First-principles data

Within HSE06@PBE, the Ag₂InGaSe₄(1 0 0) surface (No. 82) (thickness t = 6.0 Å) is found to have a calculated smallest valence-to-conduction band gap at the same k-point of 1.629 eV. Experiment gives bulk AgGa0.5In0.5Se2 (alloy, I-42d) a band gap of 1.4 eV (optical transmission edge). Within HSE06@PBE, the InAl₂As₂Sb(0 1 0) surface (No. 44) (thickness t = 8.5 Å) is found to have a calculated smallest valence-to-conduction band gap at the same k-point of 1.492 eV.